Calculated properties

HSE06 gives Ti₄CdCu in Pmmn a density of electronic states g(E) within roughly 0.4 eV on either side of the Fermi level of 0.474 states/eV per atom. mBEEF predicts that La₂GaTe in Cmcm has a density of electronic states g(E) within roughly 0.2 eV on either side of the Fermi level of 0.697 states/eV per atom. As measured, InGa3N4 (alloy, P63mc) has a band gap of 2.55 eV (film, 105 nm, 295 K, optical transmission). PBEsol predicts that Cd substituting for Ga (site 3 of 6) in InGa3N4 in P3m1 (1 in 18) has a theoretical largest energy gap near the Fermi level of 0.547 eV and a theoretical electronic gap between occupied and empty levels of 0.000 eV. r²SCAN-L gives a Cu atom occupying a Ni lattice site (CuNi) in Zr₄FeNi in I422 (1 in 4) (remark: doubtful: it includes the strain energy of another functional's geometry) a ΔE_sub of 0.72 eV.